Task: estimate the r2SCAN meta-GGA result for LaNiC2 (Amm2).
Answer: volume per atom 14 Å³/atom

Q: What does r2SCAN+rVV10 give for RbZnSb (P63/mmc)?
A: The volume per atom is 33 Å³/atom.

Q: What does r2SCAN meta-GGA give for monoclinic MoPbCa2O6 (Pc)?
A: The volume per atom is 14 Å³/atom.

Q: What does r2SCAN meta-GGA give for FeB-type PtY?
A: The volume per atom is 22 Å³/atom.

When RbSnF3 (P21/c) is measured, the volume is 20.64 Å³/atom (296 K, diffraction).
Q: What does r2SCAN+rVV10 give for RbSnF3 (Pmmn)?
A: The volume per atom is 21 Å³/atom.

Task: estimate the r2SCAN meta-GGA result for Ac2MgThO6 (P21/c).
Answer: volume per atom 16 Å³/atom

Q: What does r2SCAN meta-GGA give for rhombohedral Th3P2N2 (R-3m)?
A: The volume per atom is 22 Å³/atom.

Task: estimate the r2SCAN+rVV10 result for cubic BiMgLi2 (Fm-3m).
Answer: volume per atom 21 Å³/atom

Q: What does r2SCAN+D4 give for monoclinic PtHgO2 (C2/m)?
A: The volume per atom is 15 Å³/atom.

Q: What does r2SCAN meta-GGA give for orthorhombic Cs2TiO3 (cesium metatitanate) (Cmce)?
A: The volume per atom is 23 Å³/atom.

Task: estimate the r2SCAN meta-GGA result for tetragonal NiCaAs (I4_1md).
Answer: volume per atom 19 Å³/atom

Measurements on CsAu (Pm-3m) find a volume of 38.60 Å³/atom (293 K, diffraction).
Task: estimate the HSE06 hybrid DFT result for cubic CsAu (caesium auride) (Fm-3m).
Answer: volume per atom 52 Å³/atom

When KClO3 (P21/m) is measured, the volume is 17.05 Å³/atom (diffraction).
Q: What does r2SCAN+rVV10 give for monoclinic potassium chlorate(V)?
A: The volume per atom is 16 Å³/atom.

Task: estimate the r2SCAN+rVV10 result for YAlI (P-3m1).
Answer: volume per atom 30 Å³/atom

Q: What does r2SCAN+rVV10 give for trigonal SnAgThH (P3m1)?
A: The volume per atom is 19 Å³/atom.

Measurements on KNaSe (Pnma) find a volume of 28.00 Å³/atom (diffraction).
Q: What does r2SCAN+rVV10 give for KNaSe (P4/nmm)?
A: The volume per atom is 28 Å³/atom.